DFT results

[PET-OMat-S (machine-learned potential)] cubic TiCu2Al in Fm-3m, +1.5% uniaxial strain along [110]: volume per atom = 14 A^3/atom [expt.: unstrained TiCu2Al (Fm-3m): volume = 13.66 Å³/atom (diffraction)]
[HSE] hexagonal magnesium boronitride (Mg3BN3) in P6_3/mmc, at 8 GPa: volume per atom = 12 A^3/atom [expt.: Mg3BN3 (P63/mmc) at ambient pressure: volume = 12.46 Å³/atom (diffraction)]